DFT results

When LiZnPSe4 [I-4, no. 82] is calculated with EV93, the CBM effective mass is 1.26 m₀.

We ran DFT (PBEsol) on SrZrPbO5 [P-1] and found that its CBM effective mass is 0.39 m₀.

We ran DFT-LDA on CaMgHfZrN4 [P2/m] (remark: doubtful) and found that its CBM effective mass is 0.27 m₀.

When the calcium gold fluoride CaAu2F8 [C2/m, no. 12] is calculated with rVV10 (remark: doubtful), the CBM effective mass is 1.74 m₀.

We ran WC on rocksalt silver(I) chloride [Fm-3m, no. 225] and found that its CBM effective mass is 0.25 m₀. In experiments on it, the electron mass is 0.302 m_e.

We ran MS-B86bl on Sr4SbPBr2 [I-4m2, no. 119] and found that its CBM effective mass is 0.43 m₀.

We ran r2SCAN meta-GGA on the strontium calcium molybdenum oxide Sr2CaMoO6 [C2/m, no. 12] and found that its CBM effective mass is 1.07 m₀.

We ran HISS+SOC on B5N2PAs2 [Cm] and found that its CBM effective mass is 0.45 m₀.